First-principles data

FeSb2O6 (space group P-31m, trigonal), P-31m site ordering, fraction of unlike pairs = 33% by PBEsol => DOS near EF (about ±0.4 eV) 0.328 states/eV per atom, near-EF spin polarization -67.58 %, maximum atom-resolved spin moment 1.591 Bohr magnetons
Ni3Sn2Bi (space group Cmcm, orthorhombic) by SCAN => DOS near EF (about ±0.4 eV) 0.485 states/eV per atom
Sr2NiO3I (space group P4/nmm) by rMGGAC => DOS near EF (about ±0.4 eV) 0.416 states/eV per atom, near-EF spin polarization 39.66 %, maximum atom-resolved spin moment 1.123 Bohr magnetons
NiSb4Te7 (space group P-3m1), at 6 GPa by rev-vdW-DF2 (remark: doubtful: the average over energy may be far from the value at the Fermi level itself, and can even change the other way) => DOS near EF (about ±0.4 eV) 0.460 states/eV per atom
MnGe (space group P6/mmm), spins ferromagnetic by PBEsol => DOS near EF (about ±0.4 eV) 0.750 states/eV per atom, near-EF spin polarization 24.66 %, maximum atom-resolved spin moment 1.908 Bohr magnetons; vs experiment: MnGe (B20, P213): ordered moment 1.81 μB (for Mn, neutron powder diffraction)
Sr3Au6Zn3AlGa2 (space group F222, orthorhombic), (010)-plane biaxial strain: -0.5% by r2SCAN => DOS near EF (about ±0.4 eV) 0.432 states/eV per atom
cadmium silicon diarsenide (CdSiAs2) (space group Pmn21, orthorhombic) by r2SCAN => DOS near EF (about ±0.4 eV) 0.108 states/eV per atom
SrGaP2O8 (space group C2/m, monoclinic) by r2SCAN => DOS near EF (about ±0.4 eV) 0.629 states/eV per atom
Pt3Ni5 (space group R3m), no spin by rMS-RPBEl => DOS near EF (about ±0.4 eV) 1.881 states/eV per atom
Sr2Co3O3S2 (space group Pbam, orthorhombic), keeping the Sr2Fe3O3S2 lattice by r2SCAN => DOS near EF (about ±0.4 eV) 0.339 states/eV per atom, near-EF spin polarization -44.90 %, maximum atom-resolved spin moment 2.388 Bohr magnetons
Mn3Co4Ga (space group I41/amd, tetragonal) by PBEsol => DOS near EF (about ±0.4 eV) 0.681 states/eV per atom, near-EF spin polarization 70.17 %, maximum atom-resolved spin moment 2.639 Bohr magnetons, energy relative to the ordered P4/mmm structure -3.548 meV/atom
NbSn3S7Se (space group R3m, rhombohedral) by rSCAN => DOS near EF (about ±0.4 eV) 0.312 states/eV per atom
Cu6PbO8 (space group Fm-3m, cubic), at 6 gigapascals by rMS-RPBEl => DOS near EF (about ±0.4 eV) 0.420 states/eV per atom
Sc3SnP2 (space group P63/mmc, hexagonal) by WC => DOS near EF (about ±0.4 eV) 0.283 states/eV per atom
Ta2Nb2MoP5 (space group P-6m2, hexagonal), P-6m2 site ordering, fraction of unlike pairs = 7% by MS1 => DOS near EF (about ±0.4 eV) 0.288 states/eV per atom
NaCa3Ta4N8 (space group R-3m, rhombohedral) by r2SCAN => DOS near EF (about ±0.4 eV) 0.288 states/eV per atom
Cu3IrCd8 (space group Pm-3m, cubic) by optB88-vdW => DOS near EF (about ±0.4 eV) 0.400 states/eV per atom
W2Se (space group C2/m, monoclinic), keeping the Nb2Se lattice by PBEsol => DOS near EF (about ±0.4 eV) 0.588 states/eV per atom
La4FeCuCo2Ge8 (space group Cm), at 7.5 GPa by HSEsol+SOC => DOS near EF (about ±0.4 eV) 0.306 states/eV per atom
TaWV2S8 (space group Pmm2, orthorhombic), FM by BEEF-vdW => DOS near EF (about ±0.4 eV) 0.436 states/eV per atom, near-EF spin polarization -10.76 %, maximum atom-resolved spin moment 1.102 Bohr magnetons
Rh3Ni3Ru2Al8 (space group P4/mmm) by HSEsol => DOS near EF (about ±0.4 eV) 0.233 states/eV per atom
Mn3PtPdNi7 (space group Pmmm, orthorhombic), at 6 gigapascals by SOGGA => DOS near EF (about ±0.4 eV) 1.084 states/eV per atom, near-EF spin polarization 15.56 %, maximum atom-resolved spin moment 3.191 Bohr magnetons
MnPtCuAl (space group F-43m, cubic), parallel (FM) spin order by r2SCAN => DOS near EF (about ±0.4 eV) 0.384 states/eV per atom, near-EF spin polarization -15.22 %, maximum atom-resolved spin moment 3.916 Bohr magnetons
InSb4Te7 (space group P-3m1), -1.6% biaxial strain in the (0001) plane by OFR2 => DOS near EF (about ±0.4 eV) 0.238 states/eV per atom
K2VCl3F (space group Immm, orthorhombic), spin-unpolarized by PBEsol => DOS near EF (about ±0.4 eV) 0.819 states/eV per atom, total energy referenced to the ferromagnetically initialised calculation 1118 meV per V atom
PbAs (space group C2/m, monoclinic), uniaxially strained by -4.5% along [001] by r2SCAN-L => DOS near EF (about ±0.4 eV) 0.192 states/eV per atom
Fe2Ni5Pd5 (space group Pmmm, orthorhombic), Pmmm site ordering, fraction of unlike pairs = 67% by BEEF-vdW => DOS near EF (about ±0.4 eV) 0.979 states/eV per atom, near-EF spin polarization -62.15 %, maximum atom-resolved spin moment 3.152 Bohr magnetons
tantalum digermanide (TaGe2) (space group Pnma, orthorhombic), uniaxially strained by +0.5% along [100] by HISS => DOS near EF (about ±0.4 eV) 0.340 states/eV per atom
Co2PdSe4 (space group P-1, triclinic), ordered C2/m structure by LDA => DOS near EF (about ±0.4 eV) 0.764 states/eV per atom
Ag8In3Sn (space group R3m, rhombohedral) by r2SCAN+SOC (remark: doubtful: the k-mesh, or the interpolation on it, may be too coarse) => DOS near EF (about ±0.4 eV) 0.326 states/eV per atom
MnIn12 (space group Im-3, cubic), at 1 gigapascals by PBEsol => DOS near EF (about ±0.4 eV) 0.511 states/eV per atom, near-EF spin polarization -18.20 %, maximum atom-resolved spin moment 3.441 Bohr magnetons
MnPtS2 (space group R-3m, rhombohedral), ferromagnetic (0001) sheets with alternating magnetization by r2SCAN => DOS near EF (about ±0.4 eV) 0.491 states/eV per atom, maximum atom-resolved spin moment 2.221 Bohr magnetons